Calculated properties

rock-salt LaS | DFT (r2SCAN) | room-temperature resistivity 18.2 micro-ohm cm [experimental value: resistivity = 25 μΩ cm (cubic)]
Ti2RuMo (space group P4/mmm) | DFT (PBEsol) | room-temperature resistivity 9.7 micro-ohm cm
VSb2 (space group I4/mcm) | DFT (PBEsol) | room-temperature resistivity 60.7 micro-ohm cm
B1 HfC | DFT (r2SCAN) | room-temperature resistivity 13.1 micro-ohm cm [experimental value: resistivity = 45 μΩ cm (rock salt)]
TaTiC2 (space group R3m) | DFT (r2SCAN) | room-temperature resistivity 21.0 micro-ohm cm
body-centered cubic Mo, +4.5% shear, axes [110] and [001] | DFT (PBEsol) | room-temperature resistivity 5.3 micro-ohm cm [experimental value: unstrained Mo (Im-3m): resistivity = 5.2 μΩ cm (293 K)]
fluorite-type CoSi2 (space group Fm-3m), at 4 GPa | DFT (r2SCAN) | room-temperature resistivity 8.4 micro-ohm cm [experimental value: CoSi2 (Fm-3m) at ambient pressure: resistivity = 15 μΩ cm (single crystal, 298 K, high residual resistivity from defects)]
β-LiAl, 5 GPa | DFT (r2SCAN) | room-temperature resistivity 35.0 micro-ohm cm [experimental value: LiAl (NaTl type, Fd-3m) at ambient pressure: resistivity = 10 μΩ cm (approximate value)]
kotulskite (PdTe), (0001) in-plane biaxial strain of +0.75% | DFT (PBEsol) | room-temperature resistivity 21.5 micro-ohm cm [experimental value: unstrained PdTe (NiAs-type hexagonal, P63/mmc): resistivity = 61.7 μΩ cm (single crystal, 300 K, four-probe resistivity)]
CaNi2P2 (space group I4/mmm) | DFT (PBEsol) | room-temperature resistivity 12.4 micro-ohm cm
fluorite-type AuGa2 | DFT (r2SCAN) | room-temperature resistivity 10.2 micro-ohm cm [experimental value: resistivity = 12.9 μΩ cm (293 K, quoted from Jan and Pearson)]
α-Ta2C (space group P-3m1) | DFT (r2SCAN) | room-temperature resistivity 14.0 micro-ohm cm [experimental value: resistivity = 49 μΩ cm (293 K)]